| Formula | Symmetry | Case | Method | Theoretical direct band gap [eV] | measured |
|---|---|---|---|---|---|
| wurtzite cadmium telluride | - | - | HSE06@PBE | 1.483 | CdTe (P63mc): band gap 1.47 eV (film, UV-Vis absorption) |
| LaCuOSe | P4/nmm | -1.5% biaxial strain in the (110) plane, other dimensions held | PBEsol0 | 3.283 | unstrained LaCuOSe (P4/nmm): band gap 2.8 eV (powder, diffuse reflectance absorption edge) |
| wurtzite AlAs | P63mc | - | r2SCAN+D3(BJ)-ATM+SOC | 2.235 | AlAs (zincblende, F-43m): smallest direct gap 3.02 eV (300 K, earlier measurement quoted from literature) |
| Cs3As | Fm-3m | at 2 GPa | DFT-PBEsol | 1.096 | - |